| crystal | space group | system | experimental value | theory | remark | result |
|---|---|---|---|---|---|---|
| MgGeO₃ perovskite | - | - | MgGeO3 (Pbca): optical gap = 5.68 eV (polycrystal, 295 K, diffuse reflectance) | DFT-HSE06 | - | calculated direct band gap 4.94 eV |
| orthorhombic Sn₂AlIr₃Ta₃Li | Imm2 | (031) surface | - | DFT-r2SCAN | may be polar | E_surf 2.0 J/m² |
| MgCd2Te3 | Cmc21 | - | - | DFT-HSE06 | - | calculated bandgap energy 2.1 eV |
| hexagonal VBeCsS₃ | P6₃/mmc | - | - | DFT-r2SCAN | - | average volume per atom 22 Å³ per atom |
| orthorhombic CuBa₂O₃ | Immm | - | - | r2SCAN+U | - | incompressibility 91 GPa |
| trigonal TiMnN₂ | P3m1 | - | - | DFT-HSE06 | - | calculated bandgap energy 1.6 eV |
| tetragonal Al₂CuO₄ | I4₁/amd | - | - | DFT-HSE06 | - | calculated bandgap energy 3.0 eV |
| rhombohedral MnTi₇HfB₁₈ | R3m | - | - | DFT-r2SCAN | - | average volume per atom 9 Å³ per atom |